DFT results

w-BN (applied [1-100]–[11-20] shear of +3.38%) was studied in PET-OMAD-S (machine-learned potential), where its strain-induced change in total energy equals 7.513 meV per atom and its τ_shear equals 12.18 GPa. Au2SiPSb [Amm2, No. 38] was studied in DFT-PBEsol, where its ρ_calc equals 9.004 g/cc, its average nearest-neighbor distance equals 2.417 Å, its unit-cell parameter a equals 10.25 Å, its unit-cell edge length b equals 3.533 Å, its length of lattice vector c equals 11.71 Å and its average Si-site bond length (first coordination sphere) equals 2.452 Å. Within DFT-PBEsol, AlMo3C2 MAX phase is found to have a V/N of 12.2 Å³ per atom. Within DFT-r2SCAN, SnS2 [I-42d] is found to have a calculated energy gap of 2.37 eV. As measured, SnS2 (P-3m1) has a band gap of 2.28 eV (single crystal, XPS and inverse photoemission).